Crystal; Space group; Case; Method; Remark; Result; lab value
MoOBrCl3; P1; -; r²SCAN0; -; calculated smallest direct gap 2.556 eV; -
rhombohedral Pb3Sn2SSe4; R3m, No. 160; -; DFT-r2SCAN; -; calculated smallest direct gap 0.204 eV; -
Y6WS12; R-3; -; DFT-HSE06; -; calculated smallest direct gap 1.410 eV; -
CuCNS; P63mc; +2.25% shear strain between [0001] and [11-20]; DFT-HSE06; -; "calculated smallest direct gap 3.556 eV; hole mass (harmonic mean over directions) 0.758 m_e; energy relative to the unstrained cell 0.266 meV/atom; shear stress 0.204 GPa"; CuCNS (rhombohedral beta-CuCNS, R3m): smallest direct gap = 3.84 eV (film, UV-vis absorption)
Pb4HgS5; I4; -; DFT-PBEsol; doubtful: the gap is so narrow that the bands may be crossed or inverted; calculated smallest direct gap 0.796 eV; -
monoclinic C8H12; C2/c, No. 15; under an applied pressure of 2 GPa; PBEsol+D3(BJ); -; calculated smallest direct gap 5.806 eV; -
Cs2Rb2Au2PAs; Pm; -; DFT (LDA); -; calculated smallest direct gap 0.804 eV; -
brookite (titanium dioxide); -; uniaxial [100] strain of +0.75%; DFT-PBEsol; -; calculated smallest direct gap 2.319 eV; unstrained TiO2 (brookite, Pbca): band gap = 3.2 eV (direct)
orthorhombic Cs2PtBi2; Cmcm, No. 63; fixed Cs2PtSb2 cell; DFT-HSE06; -; calculated smallest direct gap 1.006 eV; -
tetragonal iron trigallide; P42/mnm, No. 136; -; DFT-HSE06; -; calculated smallest direct gap 1.544 eV; -
rhombohedral AgAu3Al4O8; R-3m, No. 166; -; AM05; -; calculated smallest direct gap 0.883 eV; -
monoclinic ruthenium tetroxide; C2/c, No. 15; under biaxial strain of +2% in the (001) plane; HSE06+D3; -; "calculated smallest direct gap 3.945 eV; energy relative to the unstrained cell 0.206 meV/atom; mean in-plane stress, positive in tension 0.418 GPa"; -
triclinic Ca2Se3; P-1, No. 2; -; rMS-RPBEl; -; calculated smallest direct gap 1.309 eV; -
monoclinic Sc4S2TeSeCl4; Cm, No. 8; -; M06-SX; -; calculated smallest direct gap 2.001 eV; -
orthorhombic ScAgTiSe4; Imma, No. 74; fixed ScAgZrSe4 cell; DFT-r2SCAN; doubtful: the gap is so narrow that the bands may be crossed or inverted; calculated smallest direct gap 0.127 eV; -
hexagonal Zn4InAlO7; P63/mmc, No. 194; -; LAK; -; calculated smallest direct gap 1.991 eV; -